Simulation summary

When Be₄CdTe₅ in No. 119 is calculated with AMSET (on r2SCAN's bands), the mobility of electrons in the cell is 102.4 cm²/(V s) and the mobility of holes in the cell is 105.3 cm²/(V s).

When Ruddlesden-Popper O₄Sr₂Ti is calculated with DFT-r2SCAN, the volume is 13.6 Å³/atom. In the lab, it shows a volume of 13.58 Å³/atom (diffraction).

When the (02-21) surface of Mn4Co3 in R-3 is calculated with DFT-r2SCAN, the work function is 4.03 eV.

We ran DFT-r2SCAN on AuBiLi₃ in No. 160 and found that its magnetic moment is 0.00 μB/atom.

We ran PBEsol+DMFT at 600 K with a fixed double counting on Cr₅GaSe₈ in No. 216 and found that its magnetic ions' share of the states at the poorer edge of the gap by DMFT, taken as 0 if there is no gap or a wide band sets it is 19 %.

We ran DFT-r2SCAN on BaN₂ in No. 15 and found that its density is 4.93 g/cm³, its energy above competing phases is -239 meV/atom, its cohesive energy is 4.55 eV/atom and its states at Fermi level is 0.21 per eV per atom.

We ran DFT-HSE06 on Al5As2PSe3 in Pmm2 and found that its calculated least direct gap is 1.95 eV.

When As₃Ga₄Sb in No. 215 is calculated with DFT-r2SCAN, the magnetic moment is 0.00 μB/atom.

When AlCHf₂ MAX phase is calculated with DFT-r2SCAN, the shear modulus is 114 GPa and the Young's modulus is 271 GPa.

We ran DFT-HSE06 on CuLi₃O₁₂V₄ in No. 5 and found that its calculated band gap is 2.07 eV.

When Cu2MgSnTe4 in I-42m is calculated with DFT-PBEsol, the density is 5.53 g/cm³ and the energy above competing phases is 47 meV/atom.

We ran r2SCAN+rVV10 on Ga₂Te₅ in No. 87 and found that its volume is 31.5 Å³/atom.

We ran DFT-r2SCAN on Ca₂ClN in No. 166 and found that its volume is 18.9 Å³/atom.

We ran r2SCAN+rVV10 on O₁₃Pb₄Sb₂Ti₂ in No. 1 and found that its bulk modulus is 137 GPa.

We ran DFT-r2SCAN on CaGe₂Pt₄(2 1 1) in No. 136 and found that its surface energy is 1.14 J/m2.

We ran DFT-r2SCAN on O₃TmV in No. 62 and found that its bulk modulus is 207 GPa.

We ran QSGW on As₄HgMgSn₂ in No. 82 and found that its least direct gap by QSGW is 0.56 eV.

We ran r2SCAN+U on FeO₆TaTi in No. 102 and found that its bulk modulus is 227 GPa.

We ran DFT-r2SCAN on As₂Be₂Ca in No. 164 and found that its magnetic moment is 0.00 μB/atom.

When C₂NTi₃(101̄2) in No. 164 is calculated with DFT-r2SCAN, the surface energy is 1.63 J/m2.

When FeGa in No. 166 is calculated with DFT-r2SCAN, the bulk modulus is 129 GPa.

When La3Ni4As4 in Immm is calculated with r2SCAN+rVV10, the shear modulus is 57 GPa and the Young's modulus is 147 GPa.

When C₄NbZr₃ in No. 221 is calculated with DFT-r2SCAN, the ratio of the density of states at the Fermi level to its mean on the fuller side is 0.677 and the mean density of states on the fuller side is 0.32 per eV per atom.

When cubic perovskite CaCl₃Cs is calculated with r2SCAN+rVV10, the density is 3.00 g/cm³, the energy above competing phases is -19 meV/atom and the cohesive energy is 4.08 eV/atom. When it is measured, the density is 2.9 g/cm³.